HSE06 gives H4NF (space group #215) a volume of 5.9 Å3/atom. Experimentally, H4NF (P63mc) has a volume of 10.17 Å³/atom (diffraction).

GAM predicts that Ti2VMo2(0001) (space group #166) (9.0 Å thin film) has an electron work function of 3.31 eV.

HSE06 predicts that the (010) surface of In2PAs (space group Cm) (4.2 Å film) has an electron affinity (EA) of 3.33 eV.

PET-OMAD-S (machine-learned potential) gives Ru6Pt (space group R-3m) a bulk modulus of 315 GPa.

r²SCAN gives Sr2SeBr2 (space group #166) an average electron effective mass of 0.71 m0.

PBEsol predicts that YScRuAg (space group #99) has a lowest zone-centre optic mode frequency (negative when imaginary) of 96.06 cm⁻¹.

PBEsol gives V3Cr (space group #123) a mean density of states in a window of roughly ±0.4 eV centred on E_F of 1.343 states/eV per atom.

r2SCAN+rVV10 gives CoPdNi(100) (space group #12) (10.6 Å thin film) a net spin moment of 1.03 μB/atom.

N12 predicts that a neutral vacant Nb site (Va_{Nb}) (next to 4 C) in AlNbCN (space group #156) (36 atoms/cell) has a mean density of states in a window of roughly ±0.4 eV centred on E_F of 0.334 states/eV per atom.

LDA gives Mg2NiAg (space group #225) a volume of 15.2 Å3/atom.

PBEsol predicts that As-site S (S_{As}) (site 2 of 2) in In4P2AsSb (space group #8) (1 in every 4 substituted) has a substitution energy of -0.17 eV.

HSE06 predicts that V4ZnGeC2(11-20) (space group #187) (7.3 Å thin film) (remark: doubtful: it includes the strain energy of another functional's geometry) has an E_surf of 2.62 J/m².